{"compound": "AlO3Y", "space_group": "No. 167", "system": "+3% biaxial strain in the (0001) plane", "method": "PBE", "computed lowest direct bandgap [eV]": 4.516}
{"compound": "Cl3NbO", "space_group": "No. 136", "system": "-3.6% biaxial strain in the (001) plane, other dimensions held", "method": "PET-OMAD-S+D3(BJ) (machine-learned potential)", "energy difference ΔE with respect to the unstrained lattice [meV/atom]": 7.110, "average in-plane normal stress (+ tensile, − compressive) [GPa]": -1.765}
{"compound": "BiSbTe3", "space_group": "No. 166", "system": "+3% uniaxial strain along [1-100]", "method": "PET-OMAD-S+D3(BJ) (machine-learned potential)", "mean atomic volume [Å³/atom]": 30.7}
{"compound": "Na3AgS2", "space_group": "Ibam", "system": "+1% biaxial strain in the (001) plane", "method": "r2SCAN", "computed electronic band gap [eV]": 2.67}
{"compound": "O6ReW", "space_group": "No. 123", "method": "r2SCAN", "remark": "doubtful: it includes the strain energy of another functional's geometry", "energy relative to the ordered P4/mbm structure [meV/atom]": 3.590}
{"compound": "ordered Mg0.2Zn0.8O", "space_group": "No. 82", "system": "+2% biaxial strain in the (001) plane", "lab value": "Mg0.2Zn0.8O (alloy, Fm-3m): smallest direct gap = 4.73 eV (film, abstract says band gap)", "method": "PBE", "computed lowest direct bandgap [eV]": 1.135}
{"compound": "C", "system": "freestanding sheet", "method": "PBEsol", "in-plane ⟨Y_2D⟩ [N/m]": 342.5}
{"compound": "CuGaO6Sn2", "space_group": "No. 25", "system": "on the lattice of CuInSn2O6", "method": "HSE03", "maximum local spin moment [μB]": 0.290}
{"compound": "MnPb2Si2Ta", "space_group": "No. 12", "method": "PBEsol", "mean density of states in a window of roughly ±0.2 eV centred on E_F [states/eV per atom]": 0.590, "spin polarisation of the electronic states near the Fermi level [%]": -28.60, "maximum local spin moment [μB]": 3.575}
{"compound": "Cu9La2Mn3P7", "space_group": "No. 6", "lab value": "Cu9La2Mn3P7 (P-6): volume = 14.97 Å³/atom (173 K, diffraction)", "method": "PBE", "mean atomic volume [Å³/atom]": 14.8}
{"compound": "AlAs2B3N2", "space_group": "No. 25", "system": "at 6 GPa", "method": "r2SCAN", "hole effective mass (harmonic mean over directions) [mₑ]": 0.346}
{"compound": "ZrGeO4", "space_group": "P-421m", "method": "PBEsol", "c13 [GPa]": 153.5, "c33 [GPa]": 454.6, "c44 [GPa]": 107.4, "Poisson's ratio (Voigt–Reuss–Hill average)": 0.284, "longitudinal sound velocity v_l (polycrystalline) [km/s]": 7.891, "transverse sound velocity v_t of the polycrystalline aggregate [km/s]": 4.333}
{"compound": "LiPSe2", "space_group": "No. 9", "system": "+1.6% biaxial strain in the (100) plane", "method": "PBE", "hole effective mass (harmonic mean over directions) [mₑ]": 0.718, "energy difference ΔE with respect to the unstrained lattice [meV/atom]": 1.769, "average in-plane normal stress (+ tensile, − compressive) [GPa]": 0.814}
{"compound": "CaO6SrTi2", "space_group": "No. 65", "system": "+2% biaxial strain in the (001) plane", "method": "rigid-ion Morse (force field)", "energy difference ΔE with respect to the unstrained lattice [meV/atom]": 7.134, "average in-plane normal stress (+ tensile, − compressive) [GPa]": 4.792}
{"compound": "B2Mn", "space_group": "No. 191", "system": "+1.6% biaxial strain in the (0001) plane, other dimensions held", "method": "PET-OMat-S (machine-learned potential)", "energy difference ΔE with respect to the unstrained lattice [meV/atom]": 9.500, "average in-plane normal stress (+ tensile, − compressive) [GPa]": 12.46}
{"compound": "Eu2Ga10Os2Ru", "space_group": "No. 127", "method": "PBE+U", "formation energy [eV per atom]": -0.29}